Computed values

crystal	space group	theory	result	experiment
SmRu2SiN	Cmcm	GGA-PBE	density 8.62 g/cm³; energy above competing phases 81 meV/atom; states at Fermi level 0.43 per eV per atom	-
TbNiAl	P-62m	r2SCAN meta-GGA	volume 18.0 Å³/atom	volume 18.21 Å³/atom (diffraction)
niobium dioxide	P21/c	r2SCAN meta-GGA	bulk modulus 229 GPa	NbO2 (tetragonal, I41/a): bulk modulus 235.42 GPa (296 K, adiabatic, Hill average from single-crystal constants, ultrasonic pulse)
La4Pt3	I-43d	GGA-PBE	net magnetic moment 0.00 μB/atom	-